Calculated properties

| Compound | Space group | Case | Method | Remark | Result | measured |
|---|---|---|---|---|---|---|
| Ag3Cu3N2 | P-4m2 | +1.5% uniaxial strain along [110] | PBE | - | V/N 17.1 Å³ per atom | - |
| Cd3PSb | Cmme | - | PET-OMAD-S (machine-learned potential) | - | V/N 25.7 Å³ per atom | - |
| ordered In0.6Ga0.4Sb | Cm | -1.2% strain applied along the [100] axis | PET-MAD-S 1.6+D3(BJ) (machine-learned potential) | - | V/N 31.7 Å³ per atom | - |
| TiW2S3Se3 | P3m1 | - | HSE06 | - | computed energy gap 0.00 eV | - |
| ordered Mg0.5Cd0.5Te | R3m | -2% (0001) biaxial strain | PBE | - | hole effective mass mh* harmonically averaged over directions 0.267 mₑ | - |
| Sc2FeAl3 | R-3m | - | LDA (VWN) | - | D(E) averaged from about 0.2 eV below to about 0.2 eV above EF 0.958 states/eV per atom; degree of spin polarisation around EF -15.86 %; largest local spin magnetic moment μ_spin 1.550 Bohr magnetons | - |
| ScIn3N4 | Cm | +0.8% biaxial strain in the (001) plane | PBE | - | electron band mass 0.12 mₑ | - |
| SrZrZn4Si4 | P4mm | - | r²SCAN | doubtful: it includes the strain energy of another functional's geometry | ΔHf -0.13 eV/atom | - |
| MgNb2O5 | Cmcm | lattice fixed to that of MgTi2O5 | PBEsol | - | D(E) averaged from about 0.4 eV below to about 0.4 eV above EF 0.331 states/eV per atom | - |
| indium monoantimonide | Pmmn | -2.25% strain applied along the [100] axis | PBEsol+D3 | - | computed energy gap 0.00 eV | unstrained InSb (F-43m): band gap 0.16 eV |
| Cs2PdI6 | Fm-3m | -1% uniaxial strain along [110] | MACE-MPA-0 (machine-learned potential) | - | V/N 44.5 Å³ per atom | - |
| zinc germanium dinitride | R3m | - | PET-MAD-S 1.6 (machine-learned potential) | - | V/N 11.5 Å³ per atom | ZnGeN2 (Pna21): volume 11.40 Å³/atom (diffraction) |
| ordered InSe0.75S0.25 | P3m1 | -2% (0001) biaxial strain | SevenNet-0+D3(BJ) (machine-learned potential) | - | E_strain 6.966 meV atom⁻¹; direction-averaged in-plane stress σip (positive for tension) -2.020 GPa | - |
| Fe4Ni3 | Immm | -2.4% biaxial strain in the (001) plane | PBEsol | - | V/N 10.5 Å³ per atom | - |
| NiSb2VO6 | P2_1/c | - | PBE+U | - | ΔHf -1.78 eV/atom | - |
| In2SeS | P3m1 | - | GW (G₀W₀@PBE) | - | computed lowest direct band-gap energy E_dir 1.048 eV | - |